Within PBEsol, HfZr3Se8 [P1] is found to have a calculated band-gap energy of 0.20 eV. Within PBE, Sr$_7$CaZr$_8$O$_{24}$ [Pm$\bar{3}$m] (in the unit cell of Sr$_7$CaTi$_8$O$_{24}$) is found to have a calculated smallest valence-to-conduction band gap at the same k-point of 3.594 eV. Within PBEsol, MoWN$_2$ [P4/mmm] is found to have a formation enthalpy of -0.08 eV atom⁻¹. Within PBE, TiAgGe [I4/mmm] is found to have a calculated band-gap energy of 0.00 eV. Within PBE+D3(BJ), In$_3$PAsSb [Cm] is found to have a formation enthalpy of -0.13 eV atom⁻¹. Within LDA, MgO [Fm-3m] is found to have a calculated band-gap energy of 4.42 eV. When it is measured, the band gap is 7.8 eV. PtPdSi [P6$_3$/mmc] was studied in PBE, where its theoretical density equals 12.49 g/cm3, its mean nearest-neighbour (NN) spacing equals 2.546 Å, its unit cell dimension a equals 4.178 Å and its ⟨d⟩ from the Pd site to its 3 NNs equals 2.412 Å. Within PBE, cubic BaTiO3 [Pm-3m] (+1.2% biaxial strain in the (001) plane) is found to have a volume of 13.3 Å^3/atom. When unstrained BaTiO3 (Pm-3m) is measured, the volume is 12.89 Å³/atom (diffraction). ZrSiC2 [R3m] was studied in PBEsol, where its volume equals 13.1 Å^3/atom. Within PBEsol, LiFe$_2$ZnAs$_2$ [Pmma] ((001) in-plane biaxial strain of -1%) is found to have a longest As bond length in the first coordination shell of 2.749 Å and a strain perpendicular to the (001) plane of 0.774 %. TiCuAl$_2$ [R3m] was studied in BLYP, where its volume equals 16.0 Å^3/atom. Within PBE, SiGe [Pmma] (+2.4% biaxial (100) strain at constant perpendicular cell length) is found to have a lowest Γ-point phonon frequency excluding acoustic modes (imaginary reported as negative) of 104.1 cm-1. α-PbSnF$_4$ [P4/nmm] was studied in rev-vdW-DF2, where its calculated band-gap energy equals 3.40 eV. Measurements on PbSnF4 (fluorite, Fm-3m) find a band gap of 3.5 eV (quenched to room temperature). Ru2PtAgAl4 [R-3m] was studied in PBE, where its formation enthalpy equals -0.57 eV atom⁻¹. Bi2Fe4O9 [P21/c] was studied in r2SCAN, where its largest on-site spin moment equals 4.090 Bohr magnetons. Experimentally, Bi2Fe4O9 (Pbam) has an ordered moment of 3.52 μB (single crystal, for Fe, 15 K, single-crystal neutron diffraction). Within LAK, BiScO$_3$ [P4mm] (remark: doubtful: it includes the strain energy of another functional's geometry) is found to have a formation enthalpy of -2.51 eV atom⁻¹.